{"compound": "Ru7Si4", "space_group": "P-6m2", "method": "rSCAN", "density of states within about 0.4 eV of the Fermi energy [states/eV per atom]": 0.915}
{"compound": "Ga8Ca3", "space_group": "Immm", "system": "+1% biaxial strain in the (001) plane", "method": "DFT (r2SCAN)", "cell length a [Å]": 4.309, "b lattice parameter [Å]": 4.337, "unit-cell parameter c [Å]": 25.38, "density ρ [g/cm^3]": 4.746, "mean NN distance [Å]": 2.701, "shortest Ca–neighbor distance in the first coordination shell [Å]": 3.235}
{"compound": "InBP2", "space_group": "P-4m2", "method": "DFT (PBE)", "lowest zone-centre optic mode frequency (negative when imaginary) [cm⁻¹]": 114.8}
{"compound": "SnGe3Si8", "space_group": "P3m1", "system": "-1.2% biaxial strain in the (0001) plane", "method": "GFN1-xTB (tight binding)", "E_strain [meV per atom]": 3.385, "avg. in-plane stress (+ = tension) [GPa]": -1.959}
{"compound": "WHfN2", "space_group": "P-3m1", "method": "DFT (PBEsol)", "mean atomic volume [Å3/atom]": 10.7}
{"compound": "C", "space_group": "R-3m", "system": "-1% uniaxial strain along [11-20]", "method": "rVV10", "unit-cell parameter c [Å]": 20.61, "density ρ [g/cm^3]": 2.216, "mean NN distance [Å]": 1.417, "shortest C–neighbor distance in the first coordination shell [Å]": 1.417, "maximum distance from C to its first-shell neighbors [Å]": 1.426, "mean transverse normal strain [%]": 0.069, "experimental value": "unstrained C (hexagonal diamond, P63/mmc): density 3.51 g/cm³ (theoretical density)"}
{"compound": "Mg6Cd2S5Se3", "space_group": "P3m1", "system": "-1.5% biaxial strain in the (0001) plane", "method": "PBE+D3(BJ)", "hole effective mass m_h* harmonically averaged over directions [m_e]": 0.442}
{"compound": "TlYBr4", "space_group": "Cmmm", "method": "PET-OMAD-S (machine-learned potential)", "E_f [eV/atom]": -1.62}
{"compound": "NbSSe", "space_group": "P-3m1", "method": "r2SCAN+rVV10", "density of states within about 0.2 eV of the Fermi energy [states/eV per atom]": 0.852}
{"compound": "WMo2VS8", "space_group": "P3m1", "system": "+1.5% biaxial strain in the (0001) plane", "method": "PBE+D3(BJ)", "density of states within about 0.4 eV of the Fermi energy [states/eV per atom]": 0.156, "spin polarization near E_F [%]": -25.15, "maximum atom-resolved spin moment [Bohr magnetons]": 0.728, "E_strain [meV per atom]": 6.245, "avg. in-plane stress (+ = tension) [GPa]": 3.934}
{"compound": "ScLuSi2O7", "space_group": "C2", "system": "at 2 GPa", "method": "hybrid DFT (HSE06)", "calculated lowest direct bandgap [eV]": 6.735}
{"compound": "monoclinic WO3", "space_group": "P21/c", "system": "-1% biaxial strain in the (001) plane", "method": "HSE06@PBE", "calculated lowest direct bandgap [eV]": 3.013, "experimental value": "unstrained WO3 (P21/c): smallest direct gap 3.5 eV (direct optical gap, photoelectrochemical)"}
{"compound": "α-GaN", "method": "DFT (PBEsol)", "mean atomic volume [Å3/atom]": 11.4, "experimental value": "volume 11.52 Å³/atom (diffraction)"}
{"compound": "Ti3SiO8", "space_group": "C2/m", "method": "DFT (PBE)", "hole effective mass m_h* harmonically averaged over directions [m_e]": 2.193}
{"compound": "ZrCaO2I2", "space_group": "P4mm", "system": "at 2 GPa", "method": "DFT (LDA)", "mean atomic volume [Å3/atom]": 20.2}
{"compound": "ScAlO3", "space_group": "R3c", "method": "r2SCAN+D3(BJ)-ATM", "remark": "without LO-TO splitting", "highest-frequency Γ mode without LO–TO splitting [cm⁻¹]": 727}
{"compound": "InAgCs2Br3Cl3", "space_group": "Cmmm", "method": "hybrid DFT (HSE06)", "calculated VBM–CBM gap [eV]": 0.18}
{"compound": "FeCu3", "space_group": "P4/mmm", "method": "DFT (PBE)", "mean atomic volume [Å3/atom]": 11.9}
{"compound": "monoclinic WZnO4", "system": "+0.5% biaxial strain in the (001) plane", "method": "DFT (PBE)", "remark": "doubtful", "hole effective mass m_h* harmonically averaged over directions [m_e]": 2.342}
{"compound": "CdHgZr2S6", "space_group": "R32", "system": "+0.8% biaxial strain in the (0001) plane", "method": "DFT (PBEsol)", "lattice strain perpendicular to the (0001) planes [%]": -1.076}
{"compound": "CuHfTiSb3", "space_group": "Pmm2", "method": "PET-OMat-S (machine-learned potential)", "bulk elastic modulus [GPa]": 91}
{"compound": "CsCl-type AuTi", "method": "DFT (PBE)", "density ρ [g/cm^3]": 11.73, "mean NN distance [Å]": 2.824, "cell length a [Å]": 3.261, "⟨d⟩ from the Au site to its 8 NNs [Å]": 2.824, "experimental value": "a = 3.254 Å (diffraction)"}
{"compound": "cubic SrTiO3", "space_group": "Pm-3m", "method": "DFT (PBE)", "mean atomic volume [Å3/atom]": 12.2, "experimental value": "volume 11.85 Å³/atom (diffraction)"}
{"compound": "TaGaO4", "space_group": "P2/c", "system": "on the lattice of InTaO4", "method": "DFT (PBEsol)", "remark": "without LO-TO splitting", "highest-frequency Γ mode without LO–TO splitting [cm⁻¹]": 694}
{"compound": "TaAlMg2O6", "space_group": "Fm-3m", "method": "AM05", "lowest zone-centre optic mode frequency (negative when imaginary) [cm⁻¹]": -303.3}
{"compound": "SnNiFe5Ge", "space_group": "Amm2", "method": "PET-OMat-S (machine-learned potential)", "remark": "without LO-TO splitting", "highest-frequency Γ mode without LO–TO splitting [cm⁻¹]": 285}
{"compound": "β-AlLi", "method": "DFT (PBE)", "remark": "without LO-TO splitting", "highest-frequency Γ mode without LO–TO splitting [cm⁻¹]": 361}
{"compound": "Ni3Ag3Bi2", "space_group": "Pm", "method": "DFT (PBEsol)", "⟨d⟩ from the Bi site to its 11 NNs [Å]": 2.928}
{"compound": "Al3InO6", "space_group": "R3", "system": "on the lattice of GaAl3O6", "method": "GW (G0W0@PBE)", "calculated lowest direct bandgap [eV]": 6.499}
{"compound": "Pt7Ir", "space_group": "Cmmm", "system": "-1.5% biaxial strain in the (001) plane", "method": "DFT (PBEsol)", "density of states within about 0.2 eV of the Fermi energy [states/eV per atom]": 1.607, "E_strain [meV per atom]": 7.065, "avg. in-plane stress (+ = tension) [GPa]": -5.326}
{"compound": "MgGeN2", "space_group": "P3m1", "method": "PBE+D3(BJ)", "bulk elastic modulus [GPa]": 123}
{"compound": "InCuP2Se6", "system": "2D sheet, +2% uniaxial strain along a shortest lattice vector, other dimensions held", "method": "DFT (r2SCAN)", "E_vac − E_VBM [eV]": 5.20}